DFT results

With PBEsol, we obtain for Cd₇Pb (space group P4/mmm) a bulk modulus of 55 GPa.

With PET-MAD-S 1.6 (machine-learned potential), we obtain for Na₆LiCuS₄ (space group C2/m) a bulk modulus of 30 GPa.

With MACE-MPA-0 (machine-learned potential), we obtain for ScInGa₂O₆ (space group R3) a bulk modulus of 159 GPa.

With PBE, we obtain for α-tin (space group Fd3̄m) a bulk modulus of 34 GPa. Experiment gives it a bulk modulus of 42.6 GPa (α (diamond cubic)).

Calculations on Ti₂TaRu₃ (space group Cmmm) with PET-OMAD-S (machine-learned potential) yield a bulk modulus of 223 GPa.

With GFN1-xTB (tight binding), we obtain for Al3P2As (space group P3m1) a bulk modulus of 69 GPa.

With PET-MAD-S 1.6+D3(BJ) (machine-learned potential), we obtain for Cd₄Zn₂S₅Te (space group P3m1) a bulk modulus of 61 GPa.

Calculations on MnFe₂Ni₃ (space group P2/m) with MACE-MPA-0 (machine-learned potential) yield a bulk modulus of 158 GPa.

Calculations on Sn₄Si (space group R3̄m) with GFN1-xTB (tight binding) yield a bulk modulus of 58 GPa.

Calculations on MgZnI₄ (space group P2/m) with PBE+D3(BJ) yield a bulk modulus of 19 GPa.

With PBE, we obtain for MgTe (magnesium telluride) (space group F4̄3m) a bulk modulus of 33 GPa.

With PBE, we obtain for 3C-silicon carbide (space group F4̄3m) a bulk modulus of 212 GPa. When it is measured, the bulk modulus is 227 GPa (3C, Raman).

With MACE-MPA-0 (machine-learned potential), we obtain for MgS₂ (space group C2/m) a bulk modulus of 64 GPa.

With LDA, we obtain for rhombohedral antimony(III) selenide a bulk modulus of 48 GPa. Experimentally, Sb2Se3 (Pnma) has a bulk modulus of 30 GPa (powder, pressure-volume equation of state).

With MACE-MPA-0 (machine-learned potential), we obtain for In₄P₂AsSb (space group P4̄m2) a bulk modulus of 55 GPa.

With MACE-MPA-0 (machine-learned potential), we obtain for LiAlC2O6 (space group R-3) a bulk modulus of 73 GPa.

With LDA, we obtain for zincblende SiGe a bulk modulus of 86 GPa.

With MACE-MPA-0 (machine-learned potential), we obtain for NaLiBi₂O₆ (space group R3) a bulk modulus of 87 GPa.

With WC, we obtain for Mo (space group Im-3m) a bulk modulus of 275 GPa. Measurements on it find a bulk modulus of 266 GPa (isothermal, piston-cylinder compression).

With MACE-MPA-0 (machine-learned potential), we obtain for CdB₂HfO₆ (space group R3̄) a bulk modulus of 125 GPa.

Calculations on CrNbN₂ (space group P3m1) with MACE-MPA-0 (machine-learned potential) yield a bulk modulus of 182 GPa.

Calculations on Li₂PbO₂ (space group C2/c) with SevenNet-l3i5 (machine-learned potential) (remark: doubtful: it relaxed to a cell whose proportions differ from the given one's by over 8%) yield a bulk modulus of 35 GPa.

Calculations on ScGaAl₂Sb₄ (space group P4/mmm) with r2SCAN yield a bulk modulus of 62 GPa.

Calculations on Ni3Zn (space group Pm-3m) (on the lattice of Ni3Si) with MACE-MPA-0 (machine-learned potential) yield a bulk modulus of 234 GPa.

Calculations on CdBeSSe (space group P3m1) with RPBE yield a bulk modulus of 56 GPa.

With MACE-MPA-0+D3(BJ) (machine-learned potential), we obtain for In2Ga3AlN6 (space group Cm) a bulk modulus of 153 GPa.

With MACE-MPA-0 (machine-learned potential), we obtain for Fe₄GeSi₃ (space group R3) a bulk modulus of 172 GPa.

With PBE+D3(BJ), we obtain for CdHgCl₄ (space group C2/m) a bulk modulus of 21 GPa.

With LDA, we obtain for Ca₂PCl (space group P3m1) a bulk modulus of 43 GPa.

Calculations on BAs (boron arsenide) (space group P6̄m2) with rev-vdW-DF2 yield a bulk modulus of 60 GPa. Measurements on BAs (cubic, F-43m) find a bulk modulus of 142 GPa (single crystal).

Calculations on SnSiC₂ (space group P3m1) (P3m1 atomic arrangement with 38% mixed pairs) with PET-OMat-S (machine-learned potential) yield a bulk modulus of 157 GPa.

With PET-MAD-S 1.6 (machine-learned potential), we obtain for Ga₈P₃As₂Sb₃ (space group P3m1) a bulk modulus of 62 GPa.